{"formula": "beta-tellurium dioxide", "case": "+1.6% axial strain in the [001] direction", "measured": "TeO2 (Pbca): a = 5.464, b = 5.607, c = 12.035 Å (diffraction, on the paper's own axes); unstrained TeO2 (tellurite, Pbca): density = 5.7514 g/cm³ (298 K, X-ray diffraction)", "xc": "HSE06+D3", "unit-cell parameter a [angstrom]": 5.430, "unit cell dimension b [angstrom]": 5.589, "c [angstrom]": 12.55, "theoretical density [g/cm3]": 5.569, "average nearest-neighbour interatomic distance [angstrom]": 1.892, "shortest bond length from O to its first coordination sphere [angstrom]": 1.889}
{"formula": "Zr2Nb3CrN6", "sg": "P3m1", "case": "no spin", "xc": "GGA-PBEsol", "unit-cell parameter a [angstrom]": 3.130, "c [angstrom]": 14.97, "theoretical density [g/cm3]": 7.811, "average nearest-neighbour interatomic distance [angstrom]": 2.153}
{"formula": "As1 Sb1 Sc2", "sg": "P6₃/mmc, No. 194", "xc": "r²SCAN", "unit-cell parameter a [angstrom]": 4.001, "c [angstrom]": 13.34, "theoretical density [g/cm3]": 5.147, "average nearest-neighbour interatomic distance [angstrom]": 2.806, "minimum Sc–neighbor distance d_min [angstrom]": 2.760}
{"formula": "Ta4Re", "sg": "I4/m", "xc": "r²SCAN", "unit-cell parameter a [angstrom]": 7.360, "c [angstrom]": 3.194, "theoretical density [g/cm3]": 17.46, "average nearest-neighbour interatomic distance [angstrom]": 2.763, "shortest bond length from Ta to its first coordination sphere [angstrom]": 2.763, "longest Ta–neighbour distance in the first coordination sphere [angstrom]": 3.367}
{"formula": "C₄H₅N₃S", "sg": "P1̄, No. 2", "measured": "a = 6.456, b = 6.558, c = 6.791 Å (single crystal, 113 K, single-crystal X-ray diffraction, on the paper's own axes)", "xc": "r2SCAN+D3(BJ)", "unit-cell parameter a [angstrom]": 6.453, "unit cell dimension b [angstrom]": 6.462, "theoretical density [g/cm3]": 1.554, "average nearest-neighbour interatomic distance [angstrom]": 1.176}
{"formula": "Al2 As1 P1", "sg": "Pmn2₁, No. 31", "case": "+1.2% axial strain in the [010] direction", "xc": "GGA-PBEsol", "unit-cell parameter a [angstrom]": 3.921, "unit cell dimension b [angstrom]": 13.78, "c [angstrom]": 6.446, "theoretical density [g/cm3]": 3.048, "average nearest-neighbour interatomic distance [angstrom]": 2.397, "shortest bond length from As to its first coordination sphere [angstrom]": 2.441}
{"formula": "magnesium cadmium zinc sulfide (Mg₂CdZnS₄)", "sg": "P3m1, No. 156", "case": "ε_biax = +2.4% in the (0001) plane", "xc": "HSE", "unit-cell parameter a [angstrom]": 4.097, "c [angstrom]": 25.64, "theoretical density [g/cm3]": 3.160, "average nearest-neighbour interatomic distance [angstrom]": 2.440, "shortest bond length from Zn to its first coordination sphere [angstrom]": 2.356, "longest Zn–neighbour distance in the first coordination sphere [angstrom]": 2.459}
{"formula": "ε-titanium monoxide", "case": "ε_biax = -0.75% in the (0001) plane", "measured": "TiO (NaCl type, Fm-3m): density = 4.93 g/cm³ (vacancies on both sublattices); unstrained TiO (P-62m): a = 4.994, c = 2.877 Å (single crystal, X-ray diffraction)", "xc": "r²SCAN", "unit-cell parameter a [angstrom]": 4.940, "c [angstrom]": 2.882, "theoretical density [g/cm3]": 5.223, "average nearest-neighbour interatomic distance [angstrom]": 2.000, "shortest bond length from Ti to its first coordination sphere [angstrom]": 1.953, "longest Ti–neighbour distance in the first coordination sphere [angstrom]": 2.092}
{"formula": "S2 Se1 Te1 Zn4", "sg": "Pm, No. 6", "case": "ε_biax = -1.6% in the (001) plane", "xc": "HSE", "unit-cell parameter a [angstrom]": 6.476, "unit cell dimension b [angstrom]": 3.947, "c [angstrom]": 7.034, "theoretical density [g/cm3]": 4.915, "average nearest-neighbour interatomic distance [angstrom]": 2.386, "shortest bond length from Se to its first coordination sphere [angstrom]": 2.414}
{"formula": "RbKC2O2", "sg": "Cmcm", "case": "-3% uniaxial strain along [010]", "xc": "HSE", "unit-cell parameter a [angstrom]": 5.792, "unit cell dimension b [angstrom]": 12.58, "c [angstrom]": 5.784, "theoretical density [g/cm3]": 2.847, "average nearest-neighbour interatomic distance [angstrom]": 1.713, "shortest bond length from O to its first coordination sphere [angstrom]": 1.293}
{"formula": "intermetallic Cr₂Co₃Sn₂", "sg": "R3m, No. 160", "xc": "GGA-PBEsol", "unit-cell parameter a [angstrom]": 4.126, "c [angstrom]": 19.88, "theoretical density [g/cm3]": 8.809, "average nearest-neighbour interatomic distance [angstrom]": 2.482, "shortest bond length from Cr to its first coordination sphere [angstrom]": 2.440, "longest Cr–neighbour distance in the first coordination sphere [angstrom]": 2.841}
{"formula": "intermetallic MgY₃Ga₂", "sg": "P4/mmm, No. 123", "xc": "r²SCAN", "unit-cell parameter a [angstrom]": 3.630, "c [angstrom]": 11.00, "theoretical density [g/cm3]": 4.930, "average nearest-neighbour interatomic distance [angstrom]": 3.113}